Calculations on monoclinic SSe3SnZr [Cm, no. 8] with LDA yield a calculated VBM–CBM gap of 0.27 eV.

Calculations on NaLiLa2Ti4O12 [I4/mmm] with PBEsol yield an E_f of -3.11 eV atom⁻¹.

Calculations on the orthorhombic PdPtSi2 (1 0 0) surface [Pmn21, no. 31] (5.3 Å thick) with PBEsol yield an electronic DOS in a window of about ±0.2 eV centered on the Fermi energy of 0.413 states/eV per atom.

Calculations on a (0 1 0)-oriented surface of orthorhombic tantala (Ta2O5) [Cmmm, no. 65] (19.5 Å thick) with PBEsol yield an E_vac − E_VBM of 5.64 eV.

With PBE, we obtain for the fluorite-type nickel disilicide (1 1 1) surface (6.2 Å thick) (remark: doubtful: it includes the strain energy of another functional's geometry) a surface energy per unit area of 1.07 J/m².

With PBEsol, we obtain for the (110) surface of Zn3SO2 [Cmc21] (5.1 Å film) an E_vac − E_CBM of 4.24 eV.

With PBE, we obtain for the hexagonal ordered Sr0.5Ca0.5O (11-20) surface [P-6m2, no. 187] (6.8 Å thick) (remark: doubtful: it includes the strain energy of another functional's geometry) a surface energy per unit area of 1.01 J/m².

With PBEsol, we obtain for monoclinic ordered Mg0.5Zn0.5S [Cm, no. 8] a Zn–neighbour distance averaged over the 4 closest atoms of 2.330 Å and a Mg–neighbour distance averaged over the 4 closest atoms of 2.441 Å.

Calculations on Li2ZnSi2O6 [P2] with PBE yield a CBM effective mass of 0.53 m₀.

Calculations on the tetragonal NaPb (1 1 0) surface [P4/mmm, no. 123] (4.8 Å thick) with PBEsol yield a workfunction of 3.33 eV.

Calculations on TiPtSe4 [P-3m1] with SCAN yield an electronic DOS in a window of about ±0.4 eV centered on the Fermi energy of 0.257 states/eV per atom.

Calculations on the tetragonal ordered Hf0.5Zr0.5O2 (1 1 0) surface [I41/a, no. 88] (5.4 Å thick) with WC yield an E_vac − E_VBM of 5.11 eV.

With AM05, we obtain for Ga substituting for Si in YSi2 [P6/mmm] (1 in 16) an electronic DOS in a window of about ±0.4 eV centered on the Fermi energy of 0.507 states/eV per atom.

Calculations on cubic AuNa3 [Fm-3m, no. 225] with r²SCAN yield an average volume per atom of 23.8 Å³ per atom.

Calculations on the tetragonal BGeLiO4 (1 0 0) surface [I-4, no. 82] (6.8 Å thick) with HSE06 yield a calculated Eg^dir of 4.296 eV.

Calculations on MgCd2Te3 [P3m1] with HSE06@PBE yield a calculated VBM–CBM gap of 1.68 eV.

Calculations on the orthorhombic Ga3P2Sb (0 1 0) surface [Imm2, no. 44] (12.2 Å thick) with HSE06 yield an E_vac − E_CBM of 3.80 eV.

Calculations on the monoclinic ordered Hf0.5Ti0.5S2 (0 1 0) surface [Pc, no. 7] (6.2 Å thick) with r²SCAN yield a surface energy per unit area of 0.25 J/m².

Calculations on the CdI2-type iridium ditelluride (10-10) surface (13.6 Å thick) with PBE yield a workfunction of 4.69 eV. As measured, IrTe2 (P-3m1) has a work function of 5.3 eV (single crystal, (001) face, 298 K, photoemission secondary-electron edge).

Calculations on a (1 1 0)-oriented surface of niobium metal (Nb) (7.0 Å thick) with PET-OMat-S (machine-learned potential) yield a surface energy per unit area of 2.02 J/m². Measurements on Nb (Im-3m) find a mean surface energy of 2.1 J/m² (high temperature, printed temperature unit doubtful).

Calculations on the (110) surface of zinc-blende GaN [F-43m] (11.3 Å film) with WC yield an E_vac − E_VBM of 5.73 eV. As measured, GaN (P63mc) has an ionisation energy of 7.5 eV (p-type; sum of electron affinity and band gap).

With rev-vdW-DF2, we obtain for a sheet of Cr3CoS4Br4 [Amm2] (2 layers) a net spin moment of 0.75 μB/atom.

Calculations on trigonal ordered ZnSe0.5Te0.5 [P3m1, no. 156] with PBE+D3 yield a CBM effective mass of 0.10 m₀.

Calculations on the monoclinic ordered Sn0.5Ge0.5O2 (0 1 0) surface [P21/c, no. 14] (9.3 Å thick) with MACE-MPA-0 (machine-learned potential) yield a surface energy per unit area of 0.96 J/m².